compound & symmetry & functional & remark & result & lab value \\
\hline
CaMn3O(PO4)3 & P21/m & r2SCAN+U & - & electron effective mass 1.70 m0 & - \\
HgH$_2$F$_{14}$As$_2$ & P$\bar{1}$, No. 2 & HSE06 & - & calculated smallest direct gap 6.03 eV; calculated band gap in the presence of spin-orbit coupling 5.88 eV; calculated smallest direct gap including spin–orbit coupling (SOC) 5.89 eV & - \\
Sc$_6$Ca$_{13}$F$_{43}$ & R3, No. 146 & r2SCAN shifted to the HSE06 gap & - & refractive index n (λ → ∞) 2.12; ion-clamped dielectric constant 4.47; refractive index n (λ = 589 nm) 1.49; long-wavelength Δn 0.038; optical birefringence at 589 nm 0.034; direct-transition absorption onset at α = 1 × 10⁴ cm⁻¹ 0.46 eV & - \\
SnRu$_2$La$_4$ & Cc, No. 9 & r²SCAN & - & plasma frequency ω$_p$ 0.84 eV; Fermi velocity v$_F$ (rms) 1.67 ×10⁵ m/s; interconnect figure of merit ρλ 126 ×10⁻¹⁶ Ω m²; minimum plasma frequency 0.75 eV; ħω_p (max) 0.99 eV; resistivity scaling figure of merit ρλ for the best axis 97.2 ×10⁻¹⁶ Ω m² & - \\
Tb3FeAlS7 & P63 & r²SCAN & - & elastic stiffness C11 111 GPa; elastic stiffness C12 44.1 GPa; elastic stiffness C13 47.9 GPa; elastic stiffness C33 109 GPa; elastic stiffness C44 37.4 GPa & - \\
RhMgSc$_2$ & Immm, No. 71 & r²SCAN & - & number of electrons in occupied 3d states per Sc atom 2.0; occupied Sc 3d band center relative to the Fermi level -1.59 eV; number of electrons in occupied 4d states per Rh atom 8.5; occupied Rh 4d band center relative to the Fermi level -2.70 eV & - \\
Y5Zr3 & Cmmm & r²SCAN & - & Im ε$_{inter}$ at ħω = 0.5 eV 95; Im ε$_{inter}$ at ħω = 0.75 eV 56; Im ε$_{inter}$ at ħω = 1 eV 37; Im ε$_{inter}$ at ħω = 1.25 eV 27; Im ε$_{inter}$ at ħω = 1.5 eV 22; Im ε$_{inter}$ at ħω = 2 eV 17 & - \\
Li$_4$I$_3$Br & Pmn2$_1$, No. 31 & r2SCAN+rVV10 shifted to the HSE06 gap & - & direct-transition absorption onset at α = 1 × 10⁴ cm⁻¹ 5.55 eV; calculated blueshift of the absorption onset from the bandgap 0.02 eV; direct-transition absorption onset at α = 10 × 10⁴ cm⁻¹ 6.27 eV; linear absorption coefficient (direct transitions, 589 nm) 0.00 per μm; ideal solar cell efficiency for a 0.5 μm thick absorber with direct absorption only 0.0 % & - \\
CsAg3Br6 & P1 & r2SCAN+rVV10 & - & Ag–Br nearest-neighbor distance 2.56 Å; Cs–Br nearest-neighbor distance 3.46 Å & - \\
SrIn2Sn & P4/mmm & r²SCAN & - & nearest-neighbour In–In distance 3.38 Å; Sr–Sn nearest-neighbor distance 3.38 Å & - \\
TaCuO$_3$ & R$\bar{3}$, No. 148 & HSE06 & - & calculated band-gap energy 2.98 eV & TaCuO3 (R-3c): band gap = 2.23 eV (powder, diffuse reflectance) \\
Au$_4$ZrMg & Cmmm, No. 65 & r²SCAN & metallic, and in good metals electrons carry most of the heat & B/G 2.97; speed of sound (longitudinal) 3.79 km/s; shear wave velocity 1.83 km/s; mean sound velocity v$_m$ 2.05 km/s; Debye temperature θ$_D$ 233 K; minimum lattice thermal conductivity 0.60 W/mK & - \\